DFT results

1. Si₄Ge₃C (space group #6): DFT (PBEsol) volume per atom 18 Å^3/atom
2. Fe₂BiTiO₆ (space group #146), +4.5% (0001) biaxial strain: SevenNet-l3i5 (machine-learned potential) volume per atom 12 Å^3/atom
3. CdK₄P₂ (space group #166): DFT (PBEsol) volume per atom 35 Å^3/atom
4. Se (space group P3121): DFT (r2SCAN) (remark: doubtful: it relaxed to a cell whose proportions differ from the given one's by over 8%) volume per atom 29 Å^3/atom; vs lab value: volume 26.10 Å³/atom (diffraction)
5. lead dihydride (space group #136), at 16 GPa: DFT (PBE) volume per atom 12 Å^3/atom
6. gallium (space group #220): SevenNet-l3i5 (machine-learned potential) volume per atom 19 Å^3/atom; vs lab value: Ga (Cmcm): volume 18.63 Å³/atom (220 K, diffraction)
7. LaCsSeTe (space group #25): DFT (LDA) volume per atom 49 Å^3/atom
8. Ni₅Ir₄Fe₂Mn (space group #47): PET-OMat-S (machine-learned potential) volume per atom 12 Å^3/atom
9. Pb₄C₃Ge (space group #160): rev-vdW-DF2 volume per atom 22 Å^3/atom
10. GeSnO₃ (space group #221): MACE-MPA-0 (machine-learned potential) volume per atom 13 Å^3/atom
11. rock-salt sodium fluoride, under uniaxial strain of +1% in the [110] direction: MACE-MPA-0 (machine-learned potential) volume per atom 13 Å^3/atom; vs lab value: unstrained NaF (Fm-3m): volume 12.44 Å³/atom (303 K, diffraction)
12. Si₃Ge₅ (space group #25), +1.5% (100) biaxial strain: PET-OMat-S (machine-learned potential) volume per atom 23 Å^3/atom